With PBE, we obtain for orthorhombic Hf$_{2}$PbBaO$_{6}$ [Pmm2] (+2.4% uniaxial strain along [001], other dimensions held) a m$_{e}$* of 0.98 m₀.

Calculations on cubic CoMo [Pm-3m] with r2SCAN (remark: not the ground state; doubtful) yield a cell volume per atom of 13.5 Å3/atom.

Calculations on a sheet of ZrS$_{2}$ with PBEsol yield an E$_{vac}$ − E$_{VBM}$ of 6.46 eV.

Calculations on orthorhombic PtCoFe$_{2}$ [Pmmm] (on the lattice of Fe2CoNi) with LDA yield a net spin moment of 1.17 Bohr magnetons per atom.

With PET-OMat-S (machine-learned potential), we obtain for TiNbCo6 [P4/mmm] (-0.75% biaxial strain in the (001) plane) an elastic strain energy of 1.107 meV atom⁻¹ and a direction-averaged in-plane stress σ$_{ip}$ (positive for tension) of -2.047 GPa.

With PET-OMat-S (machine-learned potential), we obtain for Cd3MgZnSeTe4 [C222] (remark: without LO-TO splitting) a top zone-centre optical mode of 246 cm-1.

With r2SCAN, we obtain for orthorhombic SnCuNi$_{2}$ [Amm2] (at 4.5 GPa) a calculated bandgap energy of 0.00 eV.

With PET-MAD-S 1.6 (machine-learned potential), we obtain for monoclinic ordered Sn$_{0.2}$Si$_{0.8}$C [Cm] a lowest q = 0 optical phonon frequency ν$_{opt}$ (minus sign if imaginary) of 157.5 cm-1.

With rigid-ion Morse (force field), we obtain for orthorhombic TiCrLiO$_{4}$ [Imma] (+1.6% biaxial strain in the (010) plane) an elastic strain energy of 4.682 meV atom⁻¹ and a direction-averaged in-plane stress σ$_{ip}$ (positive for tension) of 4.317 GPa.

Calculations on tetragonal SnTiBa$_{2}$O$_{6}$ [P4/mmm] (-3% biaxial strain in the (110) plane, other dimensions held) with LDA (remark: doubtful) yield an elastic strain energy of 35.92 meV atom⁻¹.

With PBEsol, we obtain for hexagonal delafossite ScCuO$_{2}$ a crystal density of 4.658 g/cm^3, an average nearest-neighbor distance ⟨d$_{NN}$⟩ of 1.888 Å, a unit-cell edge length a of 3.199 Å, a cell parameter along the c axis of 11.30 Å and an average Sc-site bond length (6 nearest neighbors) of 2.105 Å. Measurements on it find a = 3.216, c = 11.407 Å (100 K, diffraction).

With optB88-vdW, we obtain for monoclinic HfO$_{2}$ [P2$_{1}$/c] (on the lattice of TiO2) (remark: doubtful) a hole eff. mass (directional harmonic avg.) of 1.028 m₀.

Calculations on Nb4P2O [P-6m2] (on the lattice of V4P2O) with PBE yield a DOS near E$_{F}$ (about ±0.2 eV) of 0.652 states/eV per atom.

With PBE, we obtain for monoclinic Ti$_{3}$Se$_{2}$O$_{4}$ [C2] a cell volume per atom of 25.3 Å3/atom.

With LDA (VWN), we obtain for alpha-SnSe [Pnma] (+2.4% biaxial strain in the (100) plane) a hole eff. mass (directional harmonic avg.) of 0.315 m₀. In the lab, unstrained SnSe (orthorhombic Pnma (layered, black-phosphorus-like)) shows a hole mass of 0.2 m_e (Shubnikov-de Haas oscillations).

Calculations on orthorhombic ordered W$_{0.5}$Mo$_{0.5}$Ni [Pmm2] (+0.8% biaxial strain in the (100) plane) with LDA yield a DOS near E$_{F}$ (about ±0.2 eV) of 0.846 states/eV per atom.